Computed values

Within DFT (r2SCAN), Mo2GaC MAX phase (P63/mmc) is found to have an electronic density of states near the Fermi level (within about 0.4 eV) of 0.554 states/eV per atom.

the Au2Cu(010) surface (Pnma) (slab thickness = 8.0 Å) was studied in MACE-MPA-0 (machine-learned potential), where its specific surface energy equals 0.94 J/m².

Within hybrid DFT (HSE06), Cd substituting for Mn (next to 4 Nb and 4 Ti) in Ti3NbMn4 (Pmmm) (25% Cd) is found to have an electronic density of states near the Fermi level (within about 0.4 eV) of 0.506 states/eV per atom.

Within GFN1-xTB (tight binding), Al3BP4 (Cm) is found to have a Hill shear modulus of 41.98 GPa, a Young's modulus (Voigt–Reuss–Hill average) of 108.0 GPa, a Voigt-Reuss-Hill Poisson ratio ν_VRH of 0.286, a Vickers hardness (empirical model) of 6.339 GPa, a polycrystalline longitudinal elastic wave velocity vl of 7.713 km/s and a speed of sound (shear waves, polycrystal) of 4.224 km/s.

The (11-20) surface of Mg4Pd2GaAl (P-6m2) (10.9 Å film) was studied in hybrid DFT (HSE06), where its workfunction equals 4.23 eV.

Within hybrid DFT (HSE06), the In2Ga3AsSb4(010) surface (Imm2) (slab thickness = 6.6 Å) is found to have an IP of 4.78 eV.

A two-dimensional crystal of CaPb2Br6 (C2/m) (2L) was studied in sX-LDA, where its computed direct band gap equals 3.817 eV.

Pt2AgAuGa4 (Pm) was studied in optB86b-vdW, where its electronic density of states near the Fermi level (within about 0.4 eV) equals 0.277 states/eV per atom.

Within DFT-PBEsol, NiCu (P63/mmc) is found to have a lattice constant a of 2.469 angstrom, a cell parameter along the c axis of 8.161 angstrom, a D_calc of 9.424 g/cc, an avg. NN distance rNN of 2.469 angstrom and a separation of the closest pair of atoms of 2.469 angstrom.

Within hybrid DFT (HSE06), Ti3Pd5 (P4/mmm) is found to have an electronic density of states near the Fermi level (within about 0.4 eV) of 0.469 states/eV per atom.

Mo was studied in SevenNet-0 (machine-learned potential), where its cell volume per atom equals 15.9 A^3/atom. As measured, it has a volume of 15.59 Å³/atom (diffraction).

Within vdW-DF-C09, Cd substituting for In in Sc3In3TiSe8 (R-3m) (substituted fraction x = 1/6) (remark: doubtful: a missing or small moment may come from starting with too little spin, or none) is found to have a total spin moment ms of the cell of 0.000 μ_B and a highest spin magnetic moment among all atomic sites of 0.000 μ_B.

NbWS2Se2 (P3m1) was studied in DFT (r2SCAN), where its electronic density of states near the Fermi level (within about 0.4 eV) equals 0.363 states/eV per atom.

Within PET-OMat-S (machine-learned potential), As substituting for Te in Cd3HgSe2Te2 (Amm2) (substituted fraction x = 1/8) is found to have an energy of substitution of 1.07 eV.

Within DFT-PBEsol, Ni substituting for Te in TeO2 (P212121) (doped with 25% nickel) (remark: doubtful: the moment doesn't fit the electron count, so bands are partly filled on this k-mesh) is found to have a total spin moment ms of the cell of 1.896 μ_B and a highest spin magnetic moment among all atomic sites of 1.437 μ_B.

Within r2SCAN+rVV10, the HfTi2SiC4(11-20) surface (P3m1) (slab thickness = 5.0 Å) is found to have an EA of 3.36 eV.

Mo substituting for Sb in PtSbSe (P3m1) (substituted fraction x = 1/9) was studied in r2SCAN+D3(BJ)+SOC, where its electronic density of states near the Fermi level (within about 0.4 eV) equals 0.374 states/eV per atom.

Within SOGGA, TaNi6Al (P4/mmm) is found to have an electronic density of states near the Fermi level (within about 0.4 eV) of 0.365 states/eV per atom.

Within DFT-PBEsol, Co6BSn2 (Fm-3m) is found to have an elastic stiffness coefficient c44 of 119.4 GPa, a highest spin magnetic moment among all atomic sites of 0.108 μ_B, a Voigt-Reuss-Hill Poisson ratio ν_VRH of 0.272, a polycrystalline longitudinal elastic wave velocity vl of 5.960 km/s, a speed of sound (shear waves, polycrystal) of 3.335 km/s and a Debye temperature ΘD from the average sound velocity of 490.4 K.

Within vdW-DF3-opt1, the (010) surface of BeZn3SeTe3 (Cm) (4.1 Å film) is found to have an IP of 5.91 eV.

Within HISS, the TaNiSi(10-10) surface (P-62m) (slab thickness = 5.3 Å) (remark: doubtful: it includes the strain energy of another functional's geometry) is found to have a specific surface energy of 3.19 J/m².

In substituting for Cd in CdSnAsSb (R3m) (substituted fraction x = 1/7) was studied in r2SCAN+SOC (remark: doubtful), where its energy of substitution equals -0.04 eV.

The (100) surface of Zr4Ag3 (I4/mmm) (8.4 Å film) was studied in DFT-PBEsol, where its specific surface energy equals 1.84 J/m².

Sb substituting for N (site 2 of 2) in orthorhombic ZnSiN2 (Pna21) (1 in 16) was studied in PET-OMat-S (machine-learned potential), where its energy of substitution equals 6.55 eV.

Within PBEsol+SOC, the NaMn3O6(010) surface (C2/m) (slab thickness = 4.2 Å) (remark: doubtful: the gap is so narrow that the bands may be crossed or inverted) is found to have a computed Eg of 0.13 eV.

RbSc2F7 (Cmmm) was studied in HSE06+BSE, where its binding energy of the first direct exciton equals 2.184 eV, its lowest bright exciton energy equals 6.408 eV and its refractive index at 589 nm including excitonic effects equals 1.592.

the CeRu4Sn6(001) surface (I-42m) (slab thickness = 14.6 Å) was studied in HISS, where its computed Eg equals 0.00 eV.

Ni3B (I-4) was studied in DFT-PBEsol (remark: without LO-TO splitting), where its highest-frequency Γ mode without LO–TO splitting equals 547 cm⁻¹.

Within DFT (LDA), Sn7SiC4Ge4 (Cm) (remark: doubtful: it includes the strain energy of another functional's geometry) is found to have an energy relative to the composition-weighted average of Si2CGe and Sn2CGe in their Pmc21 forms of -1.692 meV/atom.

WFe5Al4 (P4/mmm) was studied in DFT (r2SCAN) (remark: doubtful: it relaxed to a cell whose proportions differ from the given one's by over 8%), where its cell volume per atom equals 12.8 A^3/atom.

Within HISS, a (100) film of InAlO3 (about 10 Å thick (on the ordered crystal's own axes), with Se for the outermost O) is found to have a computed Eg of 2.52 eV.

A slab model of the (100) surface of CaAu2In2 (about 9 Å thick, orientation given in the ordered crystal's axes, with tin in place of the outermost indium) was studied in DFT-PBEsol, where its workfunction equals 4.11 eV.